Computed values

* SrMoNiP2 (100) surface (I-4m2), 3.9 Å film: HSE06 (remark: doubtful: differences from other cells or methods may come from unequal k-meshes, smearings or other settings) largest local magnetic moment (spin contribution) 1.406 μ_B
* Ni5O8 (100) surface (C2/m), 13.5 Å film: HSE06 (remark: not the ground state) largest local magnetic moment (spin contribution) 1.704 μ_B
* RbAmCO5 (P6_3/mmc): PBEsol largest local magnetic moment (spin contribution) 3.326 μ_B
* VF3 (Pnma): r2SCAN largest local magnetic moment (spin contribution) 1.649 μ_B
* Sr6Ru3O14 (P3): r2SCAN (remark: not the ground state) largest local magnetic moment (spin contribution) 1.743 μ_B
* AgCoF4 (010) surface (Cmmm), 3.6 Å film: HSE06 (remark: not the ground state) largest local magnetic moment (spin contribution) 3.293 μ_B
* Na5LaW4O16 (I4_1/a), magnesium-for-sodium substitution (6-fold site), 1 in 10: PBEsol (remark: doubtful: two programs disagree under PBEsol) largest local magnetic moment (spin contribution) 0.297 μ_B
* BaHOI (Pnma), yttrium-for-barium substitution, 1 in 8: optB86b-vdW (remark: doubtful: differences from other cells or methods may come from unequal k-meshes, smearings or other settings) largest local magnetic moment (spin contribution) 0.398 μ_B
* HfGaF5 (C2/c), niobium-for-hafnium substitution, 1 in 4: r2SCAN (remark: doubtful: differences from other cells or methods may come from unequal k-meshes, smearings or other settings) largest local magnetic moment (spin contribution) 0.538 μ_B
* cubic quadruple perovskite LaMn7O12: HSE03 largest local magnetic moment (spin contribution) 3.685 μ_B [observed: LaMn7O12 (C2/m): ordered moment 3.86 μB (for Mn, the largest, on the A-site manganese, at 1.5 K, by neutron diffraction, on a powder)]
* MgCu5O8 (I-4m2), gold-for-copper substitution (4-fold site), 1 in 10: r2SCAN (remark: not the ground state) largest local magnetic moment (spin contribution) 0.955 μ_B
* Rb2ReBr6 (Fm-3m): PBEsol (remark: not the ground state) largest local magnetic moment (spin contribution) 2.035 μ_B
* Gd2SnS5 (Pbam): PBEsol largest local magnetic moment (spin contribution) 6.920 μ_B
* CoCr2Se4 (110) surface (C2/m), 6.8 Å film: HISS largest local magnetic moment (spin contribution) 3.300 μ_B
* inverse trirutile Cr2WO6 (100) surface (P4_2/mnm), 9.1 Å film: HSE06 (remark: not the ground state) largest local magnetic moment (spin contribution) 2.567 μ_B
* MnAl3 (P4_2/mnm): HSE06 largest local magnetic moment (spin contribution) 1.489 μ_B
* Na5PuO6 (C2/m): PBEsol+SOC (remark: doubtful: the moment doesn't fit the electron count, so bands are partly filled on this k-mesh) largest local magnetic moment (spin contribution) 1.138 μ_B, highest atom-resolved orbital moment m_L in absolute value 0.689 μ_B
* BaOsCoO6 (P312): HSE06 largest local magnetic moment (spin contribution) 0.523 μ_B
* manganese carbonate (001) surface (P2/c), 11.6 Å film: MS-B86bl (remark: not the ground state) largest local magnetic moment (spin contribution) 4.591 μ_B
* CaMn2As2 (P-3m1), tellurium-for-arsenic substitution, 1 in 12: r2SCAN (remark: doubtful) largest local magnetic moment (spin contribution) 4.243 μ_B
* behoite (BeH2O2), phosphorus-for-oxygen substitution (site 2 of 2), 1 in 16: PBEsol (remark: doubtful: the result may have an error that comes from the set-up or the analysis) largest local magnetic moment (spin contribution) 0.111 μ_B
* CaV2O5 (Cmcm): Hartree-Fock largest local magnetic moment (spin contribution) 0.861 μ_B
* ScIn2CrO6 (R3): mBJ largest local magnetic moment (spin contribution) 2.744 μ_B
* hexagonal lithium peroxide (P6_3/mmc), rhodium-for-lithium substitution (site 2 of 2), 1 in 16: SCAN+rVV10 largest local magnetic moment (spin contribution) 0.357 μ_B
* TlCoBiCl6 (P312): PBEsol largest local magnetic moment (spin contribution) 2.480 μ_B
* CaMnF6 (Fm-3m), (001) surface, 4.0 Å film: r2SCAN largest local magnetic moment (spin contribution) 2.734 μ_B
* NaH3Co2Mo2O10 (C2/m), copper-for-cobalt substitution, 1 in 4: r2SCAN largest local magnetic moment (spin contribution) 2.640 μ_B
* Sr3NiIrO6 (R-3c): BEEF-vdW (remark: doubtful: the moment doesn't fit the electron count, so bands are partly filled on this k-mesh) largest local magnetic moment (spin contribution) 1.388 μ_B [observed: ordered moment 1.5 μB (rhombohedral chain structure (K4CdCl6-type), for Ni, 2 K, neutron powder diffraction)]
* GdCuO3 (100) surface (Pnma), 12.5 Å film: PBEsol largest local magnetic moment (spin contribution) 6.869 μ_B
* Eu2PBr (10-10) surface (R-3m), 4.9 Å film: HSE06 largest local magnetic moment (spin contribution) 6.945 μ_B
* NaTl2CrCl6 (10-10) surface (P-3m1), 6.0 Å film: PBEsol largest local magnetic moment (spin contribution) 2.719 μ_B
* Mg2C (Fm-3m), Pb substituting for Mg, 1 in 32: LDA largest local magnetic moment (spin contribution) 0.000 μ_B